PBE+D3(BJ) run on P₂Te₃ (Pnma) finished: mass per unit volume = 5.741 g/cc, avg. NN distance rNN = 2.565 Å, a = 10.32 Å, b = 3.845 Å, c lattice constant = 12.97 Å, first-shell ⟨d⟩ at the Te site = 2.688 Å
DFT (PBE) run on BaMgOSe (Pm) finished: mass per unit volume = 4.423 g/cc, avg. NN distance rNN = 2.291 Å, a = 7.133 Å, b = 3.908 Å, c lattice constant = 13.85 Å, β (conventional cell) = 93.68 degrees
DFT (PBEsol) run on NiAlF5 (Immm) finished: mass per unit volume = 3.802 g/cc, avg. NN distance rNN = 1.807 Å, a = 3.494 Å, b = 6.128 Å, c lattice constant = 7.371 Å, average distance from the Ni site to its 2 nearest neighbors = 1.900 Å
DFT (PBEsol) run on TiGeC₂ (P6₃mc) finished: mass per unit volume = 4.830 g/cc, avg. NN distance rNN = 1.992 Å, a = 3.300 Å, c lattice constant = 10.54 Å, average distance from the Ge site to its 4 nearest neighbors = 1.994 Å
DFT (PBE) run on AuGaPAs (Pm) finished: mass per unit volume = 6.867 g/cc, avg. NN distance rNN = 2.399 Å, a = 6.010 Å, b = 3.891 Å, c lattice constant = 11.56 Å, β (conventional cell) = 90.35 degrees
r2SCAN meta-GGA run on Na₂TaO₃ (C2/m) finished: mass per unit volume = 6.564 g/cc, avg. NN distance rNN = 2.103 Å, a = 5.503 Å, b = 9.119 Å, c lattice constant = 5.798 Å, β (conventional cell) = 107.0 degrees
DFT (PBE) run on TlF (Fm-3m) finished: mass per unit volume = 8.082 g/cc, avg. NN distance rNN = 2.842 Å, a = 5.683 Å, average distance from the F site to its 6 nearest neighbors = 2.842 Å; vs measured: TlF (Pbcm): density = 8.23 g/cm³ (277 K)
DFT (PBEsol) run on ordered Mg₀.₅Hg₀.₅O₅ (C2/m) finished: mass per unit volume = 4.766 g/cc, avg. NN distance rNN = 1.656 Å, a = 7.309 Å, b = 5.421 Å, c lattice constant = 6.943 Å, β (conventional cell) = 102.9 degrees
PBE+D3(BJ) run on VSe₂ (P-3m1) (remark: not the ground state) finished: mass per unit volume = 6.149 g/cc, avg. NN distance rNN = 2.471 Å, a = 3.300 Å, c lattice constant = 5.980 Å, average distance from the V site to its 6 nearest neighbors = 2.471 Å; vs measured: a = 3.356, c = 6.104 Å (1T trigonal, powder X-ray diffraction)
DFT (PBEsol) run on RbCs3BrICl2 (P4/mmm) finished: mass per unit volume = 3.490 g/cc, avg. NN distance rNN = 3.523 Å, a = 7.172 Å, c lattice constant = 7.047 Å, average distance from the Rb site to its 6 nearest neighbors = 3.565 Å
DFT (PBE) run on 6H-SiC, starting from the P63mc structure finished: mass per unit volume = 3.175 g/cc, avg. NN distance rNN = 1.894 Å, a = 3.094 Å, c lattice constant = 15.18 Å, shortest Si nearest-neighbor distance = 1.893 Å; vs measured: density = 3.21 g/cm³ (6H, calculated from cell, X-ray), a = 3.08, c = 15.07 Å (moissanite, 6 formula units per cell)
DFT (PBEsol) run on CsN₃ (P4/mmm) finished: mass per unit volume = 3.297 g/cc, avg. NN distance rNN = 1.699 Å, a = 3.947 Å, c lattice constant = 5.657 Å, average distance from the Cs site to its 8 nearest neighbors = 3.238 Å; vs measured: CsN3 (I4/mcm): density = 3.5 g/cm³ (approximate)
DFT (PBE) run on Zr₄Co₇Ge₆ (Im-3m), uniaxial strain ε = +0.5% along [110] finished: mass per unit volume = 8.207 g/cc, avg. NN distance rNN = 2.520 Å, minimum distance from Co to its nearest neighbors = 2.432 Å, maximum distance from Co to its first-shell neighbors = 2.520 Å, mean transverse strain ε_trans = -0.119 %
DFT (PBE) run on rocksalt AgCl, starting from the P21/m structure finished: mass per unit volume = 5.405 g/cc, avg. NN distance rNN = 2.803 Å, a = 5.606 Å, shortest Ag nearest-neighbor distance = 2.803 Å; vs measured: density = 5.56 g/cm³ (single crystal, 293 K), a = 5.54 Å (fcc)
DFT (PBEsol) run on HfTi3Nb2N6 (P3m1) finished: mass per unit volume = 8.136 g/cc, avg. NN distance rNN = 2.148 Å, a = 3.044 Å, c lattice constant = 15.06 Å, average distance from the Ti site to its 6 nearest neighbors = 2.125 Å
DFT (PBE) run on Mn₂IrPd (P4/mmm) finished: mass per unit volume = 12.02 g/cc, avg. NN distance rNN = 2.664 Å, a = 2.779 Å, c lattice constant = 7.305 Å, average distance from the Ir site to its 12 nearest neighbors = 2.690 Å
DFT (PBEsol) run on CoNi₃Si₈ (Pm-3m), (001) in-plane biaxial strain of +1.5% finished: mass per unit volume = 4.898 g/cc, avg. NN distance rNN = 2.319 Å, minimum distance from Ni to its nearest neighbors = 2.336 Å, maximum distance from Ni to its first-shell neighbors = 2.339 Å, strain along the (001) plane normal = -1.537 %
DFT (PBE) run on Ag₂AuIn (Fm-3m) finished: mass per unit volume = 11.49 g/cc, avg. NN distance rNN = 2.915 Å, a = 6.731 Å, average distance from the Ag site to its 8 nearest neighbors = 2.915 Å
PBE+D3(BJ) run on CdCl₂ (P-3m1) finished: mass per unit volume = 4.074 g/cc, avg. NN distance rNN = 2.655 Å, a = 3.856 Å, c lattice constant = 5.801 Å, shortest Cd nearest-neighbor distance = 2.655 Å; vs measured: CdCl2 (R-3m): density = 4.05 g/cm³ (298 K)
DFT (PBEsol) run on LaAuSb₂ (P4/nmm) finished: mass per unit volume = 9.511 g/cc, avg. NN distance rNN = 3.010 Å, a = 4.420 Å, c lattice constant = 10.36 Å, average distance from the Au site to its 8 nearest neighbors = 2.983 Å; vs measured: a = 4.434, c = 10.472 Å (tetragonal ZrCuSi2 type, powder XRD)
PBE+D3(BJ) run on AlVTe₄ (P-6m2) finished: mass per unit volume = 6.485 g/cc, avg. NN distance rNN = 2.743 Å, a = 3.657 Å, c lattice constant = 13.01 Å, average distance from the Al site to its 6 nearest neighbors = 2.777 Å
DFT (PBE) run on BiPO₅ (Cc) finished: mass per unit volume = 5.143 g/cc, avg. NN distance rNN = 1.614 Å, a = 5.214 Å, b = 17.96 Å, c lattice constant = 4.548 Å, β (conventional cell) = 104.0 degrees
DFT (PBEsol) run on InIO₃ (P6₃) finished: mass per unit volume = 6.359 g/cc, avg. NN distance rNN = 2.224 Å, a = 5.454 Å, c lattice constant = 5.874 Å, average distance from the In site to its 6 nearest neighbors = 2.243 Å
DFT (PBE) run on Li₂CdSiSe₄ (I-4) finished: mass per unit volume = 3.913 g/cc, avg. NN distance rNN = 2.422 Å, a = 5.965 Å, c lattice constant = 11.22 Å, average distance from the Se site to its 4 nearest neighbors = 2.540 Å
DFT-LDA run on ordered Ba₀.₅Ca₀.₅SnO₃ (Pm) finished: mass per unit volume = 6.347 g/cc, avg. NN distance rNN = 2.139 Å, a = 4.063 Å, b = 5.731 Å, c lattice constant = 5.740 Å, β (conventional cell) = 90.72 degrees
DFT (PBE) run on NiZnSSe (Cm) finished: mass per unit volume = 4.965 g/cc, avg. NN distance rNN = 2.312 Å, a = 6.617 Å, b = 3.842 Å, c lattice constant = 6.554 Å, β (conventional cell) = 109.3 degrees
PBE+D3(BJ) run on TaSnS₄ (P2/m) finished: mass per unit volume = 5.555 g/cc, avg. NN distance rNN = 2.487 Å, a = 5.638 Å, b = 3.510 Å, c lattice constant = 6.465 Å, β (conventional cell) = 90.98 degrees
PBE+D3(BJ) run on WReSe₄ (P-6m2) finished: mass per unit volume = 9.677 g/cc, avg. NN distance rNN = 2.530 Å, a = 3.275 Å, c lattice constant = 12.67 Å, average distance from the W site to its 6 nearest neighbors = 2.537 Å
DFT (PBEsol) run on Zr₂PdNi (P4/mmm) finished: mass per unit volume = 8.500 g/cc, avg. NN distance rNN = 2.780 Å, a = 3.197 Å, c lattice constant = 6.642 Å, average distance from the Pd site to its 14 nearest neighbors = 3.022 Å
DFT (PBE) run on RhCuAl2 (P4mm) finished: mass per unit volume = 6.517 g/cc, avg. NN distance rNN = 2.535 Å, a = 3.261 Å, c lattice constant = 5.283 Å, average distance from the Rh site to its 10 nearest neighbors = 2.658 Å
r2SCAN meta-GGA run on HfZrGeO₆ (P3m1) finished: mass per unit volume = 7.899 g/cc, avg. NN distance rNN = 2.087 Å, a = 3.537 Å, c lattice constant = 8.504 Å, average distance from the Ge site to its 8 nearest neighbors = 2.087 Å
r2SCAN meta-GGA run on NiY₂O₄ (I4/mmm) finished: mass per unit volume = 5.964 g/cc, avg. NN distance rNN = 2.032 Å, a = 3.773 Å, c lattice constant = 11.76 Å, average distance from the Ni site to its 6 nearest neighbors = 1.969 Å